DFT results

zircon-type yttrium orthovanadate | r²SCAN | E_f: -3.3 eV/atom
MgIrO₄ (No. 65) | r²SCAN | E_f: -1.5 eV/atom
α-quartz-type iron phosphate | r²SCAN | E_f: -2.1 eV/atom; vs experiment: formation enthalpy -1267 kJ/mol (α, 298 K)
Cs2Mg3SnP4 (Ibam) | r²SCAN | E_f: -0.7 eV/atom
Al₂CS (No. 122) | r²SCAN | E_f: -0.7 eV/atom
nevskite (BiSe) (P-3m1) | r2SCAN+rVV10 | E_f: -0.4 eV/atom; vs experiment: formation enthalpy -44 kJ/mol, or -0.228 eV/atom (298.15 K, solution calorimetry)
YPb₂ (No. 63) | r²SCAN | E_f: -0.5 eV/atom; vs experiment: YPb2 (phase not stated): formation enthalpy -111.7 kJ/mol (direct isoperibol calorimetry)
wolframite-type MnMoO4 (P2/c) | r2SCAN+U | E_f: -2.1 eV/atom; vs experiment: MnMoO4 (C2/m): formation enthalpy -1190 kJ/mol, or -2.06 eV/atom (298 K, thermochemical tables)
Ru2NbAl (Fm-3m) | r²SCAN | E_f: -0.7 eV/atom
In₂Te (No. 164) | HSE06+D3 | E_f: -0.2 eV/atom; vs experiment: In2Te (orthorhombic, Pnnm): formation enthalpy -79.9 kJ/mol (298 K)
W₂Co₃P (No. 194) | r²SCAN | E_f: -0.2 eV/atom
Ge₃AsTe₆ (No. 11) | r2SCAN+D4 | E_f: 0.0 eV/atom
Zr₂NbC (No. 12) | r²SCAN | E_f: -0.4 eV/atom
Dy2V2O7 (Fd-3m) | r²SCAN | E_f: -3.3 eV/atom
GaGe₂Sb (No. 122) | r2SCAN+rVV10 | E_f: 0.0 eV/atom
Ba₂Sb (No. 139) | r2SCAN+rVV10 | E_f: -1.1 eV/atom
Zn2SnGeN4 (Pmn21) | r²SCAN | E_f: -0.2 eV/atom
Cu₂SiTe₃ (No. 9) | r2SCAN+rVV10 | E_f: -0.1 eV/atom
La5Hg2 (C2/c) | r²SCAN | E_f: -0.3 eV/atom
CaPtTeO6 (P312) | r²SCAN | E_f: -1.6 eV/atom
Cs₂SnSe₃ (No. 12) | HSE06 | E_f: -1.0 eV/atom
CN (No. 58) | HSE06 | E_f: 0.4 eV/atom
Sm₄SnS₂ (No. 63) | r²SCAN | E_f: -1.6 eV/atom
NaScSnO₄ (No. 26) | r2SCAN+rVV10 | E_f: -2.7 eV/atom
CaCu₂O₄ (No. 141) | r2SCAN+U | E_f: -1.3 eV/atom
Na5Au10Ga16 (P63/m) | r²SCAN | E_f: -0.3 eV/atom
monoclinic LaTaO4 (P21/c) | r2SCANh | E_f: -3.5 eV/atom
HgCd4Te5 (I-4) | HSE06 | E_f: -0.5 eV/atom
Ti₅Ru (No. 12) | r²SCAN | E_f: -0.3 eV/atom
Cu3Ir4O12 (Im-3) | r²SCAN | E_f: -0.8 eV/atom
TbTiSi (No. 129) | r²SCAN | E_f: -0.7 eV/atom
EuGaSn (No. 194) | r²SCAN | E_f: -0.7 eV/atom